DFT results

[DFT-LDA] Mo2SSe2Te (P3m1): calculated largest energy gap near the Fermi level = 0.230 eV, calculated energy gap between occupied and unoccupied states = 0.230 eV
[RPBE] HfTiSe4 (P21/m), (010) surface, 7.7 Å film (remark: doubtful: it includes the strain energy of another functional's geometry): specific surface energy = 0.25 J/m²
[r2SCAN meta-GGA] NbGeCSi (P3m1): electronic DOS in a window of about ±0.2 eV centered on the Fermi energy = 0.328 states/eV per atom, average vF = 6.155 10⁵ m/s
[HSE06@PBE] AlInLi2Se4 (I-4): calculated largest energy gap near the Fermi level = 3.110 eV, calculated energy gap between occupied and unoccupied states = 3.110 eV
[r2SCAN+rVV10] CdHg4SeTe4 (R3m), (11-20)-oriented surface, 9.1 Å film (remark: doubtful: it includes the strain energy of another functional's geometry): specific surface energy = 0.25 J/m²
[PBE+D3(BJ)] zincblende indium antimonide (F-43m), Pb_In, 1 in 16 (remark: doubtful: it includes the strain energy of another functional's geometry): substitution energy = 0.70 eV
[DFT (PBEsol)] TiGeSi (C2/c), (001) surface, 6.5 Å film: workfunction = 4.02 eV
[DFT (PBEsol)] TiHfZn2Cu4Se8 (C2): formation energy = -0.56 eV/atom
[PET-OMat-S (machine-learned potential)] zirconium carbosulfide MAX phase (P63/mmc): cell volume per atom = 15.5 Å3/atom; vs measured: volume = 15.12 Å³/atom (diffraction)
[DFT (PBEsol)] CoRh (R-3m), (10-10)-oriented surface, 4.6 Å film: workfunction = 4.55 eV
[HSE06 hybrid DFT] In2Cu2SeS3 (C2), Ag_Cu, 1 in 8: calculated largest energy gap near the Fermi level = 1.129 eV, calculated energy gap between occupied and unoccupied states = 1.129 eV; vs measured: CuInSe0.5S1.5 (alloy, I-42d): band gap = 1.33 eV (film, 295 K, optical transmission)
[DFT (PBEsol)] L12-ordered PtFe3, (111)-oriented surface, 6.4 Å film: mean distance to the closest neighbouring atom = 2.574 Å, film thickness t from the outermost nuclear positions = 4.293 Å, shortest interatomic contact = 2.557 Å
[r2SCAN meta-GGA] orthorhombic lead fluoride, (010)-oriented surface, 7.7 Å film (remark: doubtful: it includes the strain energy of another functional's geometry): specific surface energy = 0.33 J/m²
[r2SCAN meta-GGA] HfO2 (C2/m), (100) surface, 12.6 Å film: mean distance to the closest neighbouring atom = 1.971 Å, film thickness t from the outermost nuclear positions = 12.21 Å, shortest interatomic contact = 1.863 Å
[revTPSS] ordered Cd0.5Zn0.5Te (P3m1), under +1.5% of biaxial strain in the (0001) plane: calculated largest energy gap near the Fermi level = 0.993 eV, calculated energy gap between occupied and unoccupied states = 0.993 eV
[SevenNet-l3i5+D3(BJ) (machine-learned potential)] β-gallium oxide: cell volume per atom = 10.8 Å3/atom; vs measured: volume = 10.44 Å³/atom (273 K, diffraction)
[HSE06@PBE] 2H-lead iodide, freestanding sheet, 1 layer: calculated band gap = 3.26 eV; vs measured: bulk PbI2 (P-3m1): band gap = 2.5 eV
[DFT (PBE)] cubic Laves phase TaBe2: electronic DOS in a window of about ±0.4 eV centered on the Fermi energy = 0.649 states/eV per atom
[PBE+D4] In2TeSe (R3m), sheet, 1 layer (remark: doubtful): ionization potential = 5.28 eV
[DFT-LDA] 4H-gallium selenide, freestanding sheet, 2 layers: ionization potential = 5.65 eV; vs measured: GaSe (P-6m2): ionisation energy = 5.4 eV (ultraviolet photoemission in ultrahigh vacuum)
[SevenNet-0+D3(BJ) (machine-learned potential)] Sn3S4Se2 (C2/m), freestanding sheet, 2 layers: cleaving energy = 0.30 J/m²
[DFT (PBEsol)] In3P2As (P3m1), neutral v_In (next to 4 P), 24-atom cell, from the pure elements (remark: doubtful): defect formation energy = 3.95 eV
[PBE+U] ZnPtF6 (R-3), Sb substituting for Zn, 1 in 4 (remark: doubtful): total magnetization of the cell = 1 μB, largest local magnetic moment (spin contribution) = 0.207 μB
[PBE+D3(BJ)] Sb4Se3Te3 (Pm), sheet, 2 layers (remark: doubtful): ionization potential = 5.19 eV
[r2SCAN meta-GGA] tungsten trioxide (P4/nmm), Nb_W, 12.5% Nb (remark: doubtful): unit cell dimension c = 3.959 Å
[PET-MAD-S 1.6 (machine-learned potential)] Al5GaSb6 (Pm), neutral Ga_Al (site 3 of 5), 24-atom cell, from the pure elements: defect formation energy = 0.06 eV
[HSEsol] Zn2PBr (R3m), freestanding sheet, 4 layers (remark: doubtful): ionization potential = 4.56 eV
[DFT (PBEsol)] AlInCu2O4 (P-3m1), neutral Al_In, 32-atom cell: mean outward displacement of first-shell atoms from the defect site = -0.194 Å, maximum host-atom displacement = 0.195 Å
[DFT (PBE)] niobium carbide (P63/mmc): cell length a = 3.113 Å, unit cell dimension c = 5.355 Å, calculated density = 7.751 g/cm^3, mean distance to the closest neighbouring atom = 2.241 Å, mean C–neighbor distance (6 nearest neighbors) = 2.241 Å; vs measured: NbC (B1 (rock salt), Fm-3m): density = 7.78 g/cm³
[DFT (PBEsol)] Nb2Mn (P-3m1): electronic DOS in a window of about ±0.2 eV centered on the Fermi energy = 0.774 states/eV per atom, average vF = 4.700 10⁵ m/s
[DFT (PBE)] ZB gallium arsenide, neutral Li_i, 32-atom cell: maximum host-atom displacement = 0.062 Å
[vdW-DF2] Mo3NbSe8 (Pmm2), neutral v_Se (site 3 of 4), 24-atom cell, from the pure elements (remark: doubtful: it includes the strain energy of another functional's geometry): defect formation energy = 1.99 eV